Simulation summary

Crystal; Symmetry; System; Method; Remark; Result; experimental value
Bi4As2Se3; P-3m1, No. 164; -; r²SCAN+rVV10; -; B_0 43 GPa; -
CaCuSn3; Cmmm, No. 65; -; r²SCAN; -; enthalpy of formation -0.30 eV per atom; -
Li2CuSn; F-43m, No. 216; -; r²SCAN+rVV10; -; "Wulff shape elongation 1; particle flatness (Wulff model) 1; weighted surface energy γ̄ (Wulff shape) 0.825 J m-2; E_f of a 5 nm nanoparticle -0.227 eV per atom"; -
2H delafossite copper aluminum oxide; -; -; r²SCAN+rVV10; -; mean atomic volume 9.8 Å³/atom; volume = 9.99 Å³/atom (diffraction)
IrB3; P6_3/mmc, No. 194; (10-10) surface plane; r²SCAN; -; surface energy per unit area 1.62 J m-2; -
KNaTe; Pnma, No. 62; -; HSE06+D3; -; calculated bandgap 3.13 eV; -
Sc2InTe; P6_3/mmc, No. 194; -; r²SCAN; -; "density ρ 5.40 g/cm³; decomposition energy (negative if stable) 145 meV atom⁻¹; energy of cohesion 3.99 eV per atom; Fermi-level density of states 0.67 per eV per atom"; -
PuPd8; I4/mmm, No. 139; (110) surface plane; r²SCAN; -; surface energy per unit area 1.56 J m-2; -
orthorhombic SiAs2; Pbam; -; G0W0 with the Wannier-Mott model (from r²SCAN); estimated for the indirect exciton, with the direct one at 1.79 eV, and with the binding by the Wannier-Mott model; calculated G0W0+BSE optical gap 1.67 eV; -
Cu3Ga; Pmmn, No. 59; -; r²SCAN; -; enthalpy of formation -0.10 eV per atom; -
InAlAs2; R3m, No. 160; -; HSE06+D3; -; "calculated minimum direct band gap 1.58 eV; density ρ 4.92 g/cm³; decomposition energy (negative if stable) 26 meV atom⁻¹"; -
Mg2IrAl; F-43m, No. 216; (110) surface plane; r²SCAN; -; workfunction 3.97 eV; -